DFT results

crystal, space group, method, result, experiment
C₁₂H₁₄I₆N₂, P-1, r2SCAN+rVV10, volume 15.1 Å³/atom, "volume = 16.00 Å³/atom (296 K, diffraction)"
Cs₄CuAuP₂ (cesium copper gold phosphide), C2/m, r2SCAN+rVV10, modulus of the copper nuclear quadrupole coupling e²Qq/h 55.1 MHz; highest NQR transition frequency for Cu 27.6 MHz; EFG V_zz (P) 3.33 ×10²¹ V/m²; (V_xx − V_yy)/V_zz at the P site 0.18, -
RuP3O9, P21/c, DFT (r2SCAN), elastic constant C46 3.7 GPa, -
Ca₈AgSn₂ intermetallic, C2/m, DFT (r2SCAN), reflectivity at 450 nm 48 %; reflectivity at 550 nm 47 %; reflectivity at 633 nm 50 %; reflectivity at 650 nm 49 %, -
VIr4Ga3, I4/mmm, DFT (r2SCAN), EFG V_zz (V) -0.78 ×10²¹ V/m²; (V_xx − V_yy)/V_zz at the V site 0.00; modulus of the vanadium nuclear quadrupole coupling e²Qq/h 0.981 MHz; highest NQR transition frequency for V 0.210 MHz, -
CaYCuSe₃ (calcium yttrium copper selenide), P2₁/m, DFT (r2SCAN), "b-axis hole mass m_h,b 0.38 m₀; m_h at 19° to the (100) plane normal 12 m₀; hole mass 19° off the c-axis 37 m₀", -
NiAuAl intermetallic, I4mm, DFT (r2SCAN), imaginary part of the interband dielectric function at 0.5 eV 30; imaginary part of the interband dielectric function at 0.75 eV 21; imaginary part of the interband dielectric function at 1 eV 13; imaginary part of the interband dielectric function at 1.25 eV 17; imaginary part of the interband dielectric function at 1.5 eV 22; imaginary part of the interband dielectric function at 2 eV 11, -
C₂H₈INS, P2₁/c, DFT (r2SCAN), "E_g (r2SCAN, no SOC) 4.48 eV", -
CsK₂IrH₆ (cesium potassium iridium hydride), Fm-3m, DFT (r2SCAN), minimum Ir–H interatomic distance 1.66 angstrom; minimum Cs–H interatomic distance 2.70 angstrom; minimum K–H interatomic distance 3.12 angstrom, -
Ti₃SnC (titanium tin carbide), Cmcm, DFT (r2SCAN), average interband dielectric loss factor ε″ over the 800–2500 nm band 27, -
BaPdGa₄ intermetallic, Pmma, DFT (r2SCAN), DOS at the Fermi level 0.29 per eV per atom, -
Au8Al2Si, Immm, DFT (r2SCAN), imaginary part of the interband dielectric function at 3 eV 10; imaginary part of the interband dielectric function at 5 eV 4.6, -